Calculated properties

We ran hybrid DFT (HSE06) on TeO3 (tellurium trioxide) (R-3c, No. 167) and found that its lattice constant a is 4.949 Å and its lattice constant c is 12.99 Å. In experiments on it, a = 4.908, c = 13.061 Å (diffraction).
We ran rVV10 on As_{P} in Y4PSe2S (P2/m, No. 10) (1 out of 4) and found that its density of states within about 0.4 eV of the Fermi level is 0.391 states/eV per atom.
When a neutral Lu vacancy in CaLu2O4 (Fd-3m) (28-atom cell) is calculated with DFT-LDA, the net spin moment of the cell is 3 μB and the largest spin moment on one atom is 0.335 μB.
When neutral S_{Hg} in HgS (mercury sulfide) (P42/mnm, No. 136) (supercell size: 32 atoms) is calculated with M06-HF, the theoretical gap between filled and empty levels is 5.012 eV.
When a neutral Sr vacancy in Sr3SbBr3 (Pm-3m) (28-atom cell) is calculated with AM05, the theoretical widest gap near the Fermi level is 1.716 eV and the theoretical gap between filled and empty levels is 0.000 eV.
We ran DFT (PBEsol) on Mn2Rh4AlSi (P4/mmm, No. 123) and found that its density of states within about 0.4 eV of the Fermi level is 0.361 states/eV per atom, its spin polarisation near the Fermi level is 49.65 %, its largest spin moment on one atom is 3.584 μB, its magnetocrystalline anisotropy (positive for an easy axis) is 0.008 meV/atom, its magnetocrystalline anisotropy per volume (positive for an easy axis) is 0.102 MJ/m³ and its orbital moment of the most magnetic element is 0.021 μB.
When AsP3 (Cm, No. 8) is calculated with r²SCAN+D3(BJ), the energy of formation is 0.06 eV per atom.
When Na4Zn2TiSnS2Se6 (Cm) is calculated with hybrid DFT (HSE06), the volume is 25.0 Å³ per atom.
We ran HISS on a freestanding sheet of B7N4P3 (Cm, No. 8) (2-layer) and found that its theoretical band gap is 2.20 eV.
We ran PET-OMAD-S (machine-learned potential) on YPdSn (P-62m) and found that its bulk modulus is 99 GPa.
We ran r²SCAN+rVV10 on Ti substituting for Ta in CuTa2O6 (Imm2) (1 in 8) and found that its net spin moment of the cell is 3 μB and its largest spin moment on one atom is 0.678 μB.
We ran HSE06+D3(BJ) on S_{I} (site 3 of 6) in MgI2 (magnesium iodide) (P3m1, No. 156) (1 out of 24) and found that its theoretical widest gap near the Fermi level is 3.012 eV, its theoretical gap between filled and empty levels is 1.109 eV, its net spin moment of the cell is 1 μB and its largest spin moment on one atom is 0.614 μB.
We ran r²SCAN+D3(BJ) on Cd_{Ga} (site 6 of 8) in Ga8TeSe5S2 (P1, No. 1) (1 out of 16) (remark: doubtful: the moment doesn't fit the electron count, so bands are partly filled on this k-mesh) and found that its net spin moment of the cell is 0.557 μB and its largest spin moment on one atom is 0.033 μB.
We ran DFT (PBEsol) on the (110) surface of Sc2Ni6Si (C2/m) (8.6 Å film) and found that its surface energy is 2.30 J/m².
When K2TlPO4 (Imm2, No. 44) is calculated with MACE-MPA-0 (machine-learned potential), the volume is 18.2 Å³ per atom.
We ran hybrid DFT (HSE06) on neutral V_{Ti} (site 1 of 2) in Ti3Ir2NiInAl2 (Amm2, No. 38) (27-atom supercell, referenced to the pure elements) (remark: doubtful: it includes the strain energy of another functional's geometry) and found that its defect formation energy is 3.92 eV.
We ran DFT (r2SCAN) on a (010)-oriented surface of TaVGe (Pnma, No. 62) (3.4 Å thick film) and found that its surface energy is 2.52 J/m².
When Ba2AuO2Br (R-3m, No. 166) is calculated with DFT (PBEsol), the lowest optical phonon at the zone centre (negative if imaginary) is 42.19 cm⁻¹.
We ran DFT (PBEsol) on neutral Zr_{Fe} in FeZrAs2 (P4/nmm, No. 129) (32-atom supercell, referenced to the pure elements) and found that its defect formation energy is 1.31 eV.
We ran PET-MAD-S 1.6 (machine-learned potential) on Sr4Pt4InGaSn6 (P1, No. 1) and found that its volume is 24.8 Å³ per atom.
We ran BEEF-vdW on Ga9TeSe5S3 (P3, No. 143) (far configuration) (remark: doubtful: it includes the strain energy of another functional's geometry) and found that its interaction energy of the pair (negative for attraction) is -0.098 eV.
When TiNi2Te3 (P21/m) is calculated with r²SCAN+D3(BJ), the mean distance from Ti to its 10 nearest neighbours is 2.781 Å.
We ran DFT (r2SCAN) on neutral V_{Ni} (site 2 of 2) in CuNi2TeO6 (R3, No. 146) (supercell size: 40 atoms) (remark: doubtful) and found that its mean outward shift of the defect site's first shell of neighbours is 0.109 Å and its largest shift of a host atom is 0.183 Å.
We ran HLE16 on Cs2VBr6 (Fm-3m, No. 225) and found that its largest spin moment on one atom is 1.956 μB.
When Te_{As} in rock-salt indium arsenide (Fm-3m, No. 225) (1 out of 16) is calculated with PBEsol+D3 (remark: doubtful), the density of states within about 0.4 eV of the Fermi level is 0.553 states/eV per atom.
When neutral V_{Ba} (next to 4 H) in Ba8Sb4OH2 (I4/mmm, No. 139) (supercell size: 30 atoms) is calculated with hybrid DFT (HSE06) (remark: doubtful: a hybrid seldom loses a moment, so this one has probably kept a false state from its start), the theoretical widest gap near the Fermi level is 0.899 eV, the theoretical gap between filled and empty levels is 0.000 eV, the net spin moment of the cell is 0.000 μB and the largest spin moment on one atom is 0.104 μB.
We ran hybrid DFT (HSE06) on a (110)-oriented surface of Mg3HfAu4 (P4/mmm, No. 123) (6.9 Å thick film) and found that its theoretical band gap is 0.00 eV.
We ran PET-OMAD-S (machine-learned potential) on a (11-20)-oriented surface of Ba3Sr (P-6m2, No. 187) (6.4 Å thick film) and found that its surface energy is 0.28 J/m².
When a (100)-oriented surface of Ba2SrFeO6 (I4/m, No. 87) (8.8 Å thick film) is calculated with DFT (r2SCAN) (remark: doubtful: so small a gap may close between the k-points), the theoretical band gap is 0.02 eV.
We ran optB86b-vdW on Hf_{Sc} in Sc2TiB6 (P-31m, No. 162) (1 out of 12) and found that its density of states within about 0.4 eV of the Fermi level is 0.263 states/eV per atom.
We ran hybrid DFT (HSE06) on Pb3SnS4 (Pmn21) and found that its theoretical widest gap near the Fermi level is 1.198 eV and its theoretical gap between filled and empty levels is 1.198 eV.
We ran DFT (r2SCAN) on B_{Ge} in Zn2GeO4 (zinc germanate) (I41/amd, No. 141) (1 out of 4) (remark: doubtful) and found that its net spin moment of the cell is 1 μB.